Calculated properties

[DFT-PBE] monoclinic Fe1 Ge2 Mn1 in P21, no. 4, uniaxially strained by -0.8% along [100]: average DOS within approximately ±0.2 eV of the Fermi level = 0.702 states/eV per atom, spin polarisation in the vicinity of the Fermi level = -64.38 %, maximum site-projected spin moment = 1.969 μB, E(ε) − E(0) = 0.548 meV per atom, uniaxial tensile stress (negative in compression) = -1.726 GPa
[DFT-PBEsol] Mg2Pb2SeTe3 in Fmm2, on the lattice of Mg2Cd2SeTe3: average DOS within approximately ±0.2 eV of the Fermi level = 0.082 states/eV per atom
[DFT-PBEsol] rhombohedral C1 Nb1 S1 Y1 in R3m, no. 160, using the ScNbCS cell parameters: theoretical electronic band gap = 0.00 eV
[GFN1-xTB (tight binding)] cubic N1 V1 in Fm-3m, no. 225 (remark: without LO-TO splitting): highest-frequency Γ mode without LO–TO splitting = 350 1/cm
[PBE+U] orthorhombic Ca2 Co1 O8 V2 in Cmce, no. 64: average volume per atom = 13.5 Å3/atom
[DFT-PBEsol] CePtGa3 in I-4m2: average volume per atom = 18.3 Å3/atom
[DFT-PBE] ordered Sn0.5Ge0.5O, 2D sheet, uniaxially strained by +2.4% along a shortest lattice vector, transverse dimensions unchanged: mean NN distance = 1.997 angstrom, separation of the outermost nuclei along the surface normal = 2.548 angstrom, maximum first-shell Ge–neighbour separation r_max = 1.981 angstrom
[DFT (r2SCAN)] orthorhombic Ga2 Se4 Sr1 in Cccm, no. 66, ε_biax = +1.2% in the (010) plane: electron effective mass = 0.39 mₑ
[Buckingham (force field)] rutile TiO2 in P42/mnm, +1% uniaxial strain along [001]: average volume per atom = 10.2 Å3/atom; vs measured: unstrained TiO2 (P42/mnm): volume 10.39 Å³/atom (diffraction)
[DFT-PBE] tetragonal Ca1 F4 Pb1 in P4/mmm, no. 123 (remark: doubtful): total (electronic + ionic) dielectric constant = 15.9
[AM05] CdHgAsCl in P3m1, on the lattice of CdHgPCl: average DOS within approximately ±0.2 eV of the Fermi level = 0.174 states/eV per atom, mean Fermi velocity ⟨vF⟩ = 3.803 10⁵ m/s
[DFT-PBE] VMoS2Se2 in P-6m2: magnetization M = 0.14 μB/atom
[DFT (r2SCAN)] cubic As1 F6 K1 Rb2 in Fm-3m, no. 225, shear strain of +2.25% between the [001] and [110] directions: E(ε) − E(0) = 0.216 meV per atom, shearing stress = 0.150 GPa
[MACE-MPA-0 (machine-learned potential)] delafossite AuAlO2 in R-3m, no. 166, relaxed from C2/m: total-energy difference E − E_R-3m = 0.00 meV per atom
[DFT (r2SCAN)] monoclinic ordered Hf0.5Ti0.5N in C2/m, no. 12: average DOS within approximately ±0.2 eV of the Fermi level = 0.312 states/eV per atom
[DFT-PBEsol] cubic Al1 Mo1 Ti2 in Fm-3m, no. 225: average volume per atom = 15.5 Å3/atom
[PBE+D3(BJ)-ATM] tetragonal Al1 O4 P1 in I-4, no. 82: theoretical electronic band gap = 5.85 eV; vs measured: Al1 O4 P1 (phase not stated): optical gap 8.1 eV
[DFT-PBEsol] orthorhombic ordered Hf0.25Ti0.75Si2 in Amm2, no. 38: average DOS within approximately ±0.4 eV of the Fermi level = 0.278 states/eV per atom
[DFT-PBEsol] monoclinic ordered Ga0.5Al1.5O3 in Cm, no. 8: electron effective mass = 0.35 mₑ
[MACE-MPA-0 (machine-learned potential)] cubic Cd1 F2 in Fm-3m, no. 225, using the HgF2 cell parameters: bulk modulus K = 57 GPa; vs measured: unstrained Cd1 F2 (fluorite, Fm-3m): bulk modulus 105.4 GPa (295 K, adiabatic, ultrasonic pulse)
[PBE+D3] orthorhombic Ag1 In1 S1 Te1 in I212121, no. 24 (remark: without LO-TO splitting): highest-frequency Γ mode without LO–TO splitting = 287 1/cm
[optB86b-vdW] PbZnSe2 in P3m1: average volume per atom = 29.8 Å3/atom
[DFT-PBEsol] θ-TaN in P-6m2, no. 187, ε_biax = -1.5% in the (0001) plane: average volume per atom = 10.4 Å3/atom; vs measured: unstrained TaN (P-6m2): volume 10.78 Å³/atom (diffraction)
[DFT (r2SCAN)] rock-salt InSb in Fm-3m, no. 225: crystal density = 6.959 g/cm3, mean NN distance = 3.045 angstrom, length of lattice vector a = 6.089 angstrom, mean bond length between the Sb site and its 6 nearest neighbours = 3.045 angstrom; vs measured: InSb (F-43m): density 5.8 g/cm³